First-principles data

TaScBa₂O₆ (P4/mmm), neutral copper at an interstitial site, 30-atom cell, μi = μi(pure element) | DFT-PBEsol (remark: doubtful: it includes the strain energy of another functional's geometry) | E_form 3.9 eV
Na₂Te (sodium telluride) (I4/mmm) | DFT-PBE | V/N 33 Å³/atom [expt.: Na2Te (Fm-3m): volume = 32.42 Å³/atom (diffraction)]
Mo₃Ta₂ (Fmmm) | DFT-PBE (remark: without LO-TO splitting) | ω_max(Γ) 245 cm^-1
FePS₃ (iron phosphorus trisulfide) (C2/m) | rev-vdW-DF2 | V/N 19 Å³/atom [expt.: volume = 19.57 Å³/atom (diffraction)]
LiNbO₂ (lithium niobite) (P6₃/mmc) | optB88-vdW | calculated widest band gap in the vicinity of the Fermi level 1.639 eV | calculated HOMO-LUMO energy gap ΔEHL 1.639 eV
Ag₂ReCl₆ (R-3), 2D form, thickness of 2 layers | HSE06@PBE | IP 7.2 eV
As₄P₃I₃ (Cm) | PBE+D3(BJ) | N(E) within ~0.2 eV of EF 0.341 states/eV per atom
ordered Zr₀.₅Ti₀.₅Si (Pmn2₁), neutral titanium vacancy, 32 atoms/cell | DFT-PBE | average outward displacement of the defect's nearest neighbors -0.070 Å | max. displacement of host atoms 0.122 Å
beta-manganese monoboride, (001) face, 8.1 Å slab | DFT-PBEsol (remark: doubtful) | N(E) within ~0.2 eV of EF 0.667 states/eV per atom
NbCo2Al (P4/mmm), (110) surface, 4.0 Å film | DFT-PBEsol (remark: doubtful: it includes the strain energy of another functional's geometry) | surface energy γ 2.5 J/m2
SnSb₂Te₄, 2D form | TPSS | IP 5.0 eV
In5P2AsSb2 (R3m), (11-20) surface, 6.5 Å film | DFT-r2SCAN | IP 5.1 eV
ordered Mg₀.₅Zn₀.₅O (P3m1), (11-20) face, 8.2 Å slab | DFT-HSE06 | CBM depth below vacuum 3.0 eV
HfZrPbSrO₆ (I-4) | SevenNet-0 (machine-learned potential) | heat of formation -2.9 eV atom⁻¹
ZnCd₂STe₂ (Imm2) | DFT (LDA) | calculated lowest direct bandgap 0.471 eV
InAlBi2 (R-3m), (11-20) surface, 8.5 Å film | rev-vdW-DF2 | vacuum work function 4.4 eV